| compound | space group | system | functional | remark | highest optical phonon frequency at Γ [cm^-1] | expt. |
|---|---|---|---|---|---|---|
| ordered Hf0.5Ti0.5S2 | P-3m1, No. 164 | ε_[0001] = +2.4%, uniaxial | optB88-vdW | without LO-TO splitting | 351 | - |
| Co2CuAl2 | R3m | - | EAM (force field) | without LO-TO splitting | 298 | - |
| 1T-HfSe2 | P-3m1, No. 164 | +1.6% [11-20] uniaxial strain, lateral dimensions fixed | PET-MAD-S 1.6+D3(BJ) (machine-learned potential) | without LO-TO splitting | 226 | - |
| YAlO3 | R32 | +2.4% uniaxial strain along [1-100] | MACE-MPA-0 (machine-learned potential) | without LO-TO splitting | 669 | - |
| Br2CaH2K2 | P4/mmm, No. 123 | - | MACE-MPA-0+D3(BJ) (machine-learned potential) | without LO-TO splitting | 1115 | - |
| spinel CdIn2O4 | Fd-3m | - | GGA-PBEsol | without LO-TO splitting | 581 | - |
| Gd2OSe | R-3m, No. 166 | - | SevenNet-l3i5 (machine-learned potential) | without LO-TO splitting | 232 | - |
| Ge | - | - | GFN1-xTB (tight binding) | without LO-TO splitting | 227 | highest zone-centre phonon 300 cm⁻¹ (at room temperature, by Raman spectroscopy, on intrinsic Ge) |
| ordered Hf0.75Zr0.25O2 | P-42m, No. 111 | -1.2% equibiaxial strain in (001) | PET-MAD-S 1.6+D3(BJ) (machine-learned potential) | without LO-TO splitting | 752 | - |
| N4NbTi3 | R-3m, No. 166 | - | PET-OMat-S (machine-learned potential) | without LO-TO splitting | 573 | - |
| BeP2Sc2Se | P-6m2, No. 187 | - | r²SCAN | without LO-TO splitting | 922 | - |
| wurtzite InP | - | sheared by +4.5% between the [11-20] and [1-100] axes | GFN1-xTB (tight binding) | without LO-TO splitting | 337 | unstrained InP (zincblende, F-43m): highest zone-centre phonon 308.2 cm⁻¹ (4.2 K, quoted from earlier work) |
| Ga2GeTe4 | - | isolated sheet | MACE-MPA-0 (machine-learned potential) | without LO-TO splitting | 160 | - |
| PtRh | R-3m, No. 166 | sheared by +1.2% between the [1-100] and [11-20] axes | GGA-PBEsol | without LO-TO splitting | 232 | - |
| ordered Hf0.5Zr0.5NiAl | Amm2, No. 38 | - | PET-OMat-S (machine-learned potential) | without LO-TO splitting | 355 | - |
| PbBr2 | Cmce | -1% biaxial strain in the (001) plane | LDA | without LO-TO splitting | 158 | - |